PBEsol gives HfZr₅N₆ in P6̄m2 (ε_biax = +2.4% in the (101̄0) plane) a mean atomic volume of 12.1 Å³/atom.
PBEsol gives BaCa2Sb2 in P-3m1 a mean atomic volume of 37.7 Å³/atom.
r2SCAN predicts that cubic Cu₃N (-3.6% uniaxial strain parallel to [001]) has a mean atomic volume of 13.4 Å³/atom. When unstrained Cu3N (Pm-3m) is measured, the volume is 13.87 Å³/atom (diffraction).
MACE-MPA-0 (machine-learned potential) gives ScPb₂SbO₆ in P4/mmm (ε_biax = +2.4% in the (100) plane) a mean atomic volume of 14.3 Å³/atom.